Calculated properties

At the r2SCAN level, the (21-31) surface plane of rhombohedral Sc2Fe3Al (space group R-3m) shows a work function Φ of 3.51 eV.
According to DD-RSH-CAM with spin-orbit coupling, Sr-åkermanite (Sr2MgSi2O7) (space group P-421m) has a theoretical difference between the lowest direct and fundamental band gaps (E_dir − Eg) in DD-RSH-CAM of 0.32 eV.
At the HSE06 level, monoclinic NaTaN2 (space group Cm) shows a mean atomic volume of 11.9 Å^3/atom.
At the r2SCAN level, monoclinic ZnAs2 (space group P21/c) shows a total (electronic + ionic) dielectric constant of 12.8. In the lab, it shows a static permittivity of 15.
At the r2SCAN level, LiPt8P2 (space group C2/m) shows a mean atomic volume of 15.8 Å^3/atom.
At the r2SCAN level, cubic PtSi (space group P213) shows a crystal density of 12.35 g/cm³, a decomposition energy (negative if stable) of 237 meV per atom, a cohesive energy of 5.63 eV/atom and a N(EF) of 0.11 per eV per atom. In experiments on PtSi (MnP type, Pnma), the density is 12.4 g/cm³.
According to r2SCAN+rVV10, monoclinic Zn2Sn2SbAs3 (space group C2) has a net spin moment of 0.00 μ_B/atom.
At the r2SCAN+rVV10 level, the (310) surface plane of ZnSc2O4 spinel shows a γ_surf of 1.68 J/m².
According to r2SCAN, orthorhombic SrTb2O4 (space group Pnma) has a crystal density of 7.53 g/cm³ and a decomposition energy (negative if stable) of -6 meV per atom.
According to HSE06, monoclinic LiCrBr4 (space group P2/c) has a theoretical smallest valence-to-conduction band separation at the same k-point of 2.94 eV and a theoretical band gap with SOC of 2.91 eV.
At the r2SCAN+rVV10 level, the (114) surface plane of tetragonal NbAs (space group I41md) shows a γ_surf of 2.39 J/m².
According to r2SCAN, the (001) surface plane of monoclinic Sc8As4Se3 (space group C2/m) has a γ_surf of 0.65 J/m².
At the r2SCAN level, the (111) surface of Mg2In6Sn (space group P-1) shows a work function Φ of 3.88 eV.
According to r2SCAN+rVV10, rhombohedral Sn3As2Te2S4 (space group R-3m) has a bulk modulus B of 44 GPa.
At the r2SCAN level, the (010) surface plane of monoclinic Fe8Al2Si (space group C2/m) shows a γ_surf of 2.15 J/m².
At the r2SCAN level, rhombohedral GeVO2 (space group R-3m) shows a bulk modulus B of 129 GPa.
At the r2SCAN level, tetragonal Sc4ZrN5 (space group I4/mmm) shows a crystal density of 4.93 g/cm³, a decomposition energy (negative if stable) of 8 meV per atom, a cohesive energy of 6.74 eV/atom and a N(EF) of 0.13 per eV per atom.
At the r2SCAN, from the optical spectrum level, cubic Bi4Ir6O19 (space group I23) shows a plasma frequency of the conduction electrons of 0.99 eV.
At the r2SCAN+rVV10 level, the (101) surface plane of tetragonal Ba3O2 (space group I41md) shows a γ_surf of 0.40 J/m².
According to r2SCAN+DMFT at 600 K with a fixed double counting, ZrMn6Ga2Sn4 (space group P6/mmm) has a light transmittance τv (metal film, thickness 10 nm, DMFT) of 21 %, a theoretical paramagnetic-state gap in the dynamical mean-field theory calculation of optical properties of 0.0 eV, a ∫σ_DMFT(ω)dω/∫σ_band(ω)dω for ħω below 0.5 eV of 66 %, a DMFT absorption coefficient at 5000 nm of 20.9 per μm, a DMFT reflectance at 5000 nm of 79 % and a solar absorptance αs of a planar surface (DMFT) of 44 %.
At the r2SCAN+U level, orthorhombic BaMnO2I (space group Cmcm) shows a bulk modulus B of 43 GPa.
According to r2SCAN+rVV10, BiO2 (space group C2/c) has a bulk modulus B of 93 GPa.
At the r2SCAN+rVV10, for the best-conducting or the mean polarisation level, orthorhombic Sr3Bi2O (space group Cmcm) shows an energy ħω_pl of the lowest plasma resonance (highest-conductivity or mean polarisation) of 2.54 eV.
At the r2SCAN level, the (11-20) surface plane of trigonal SrCu2GeS4 (space group P3221) (remark: may be polar) shows a γ_surf of 0.63 J/m².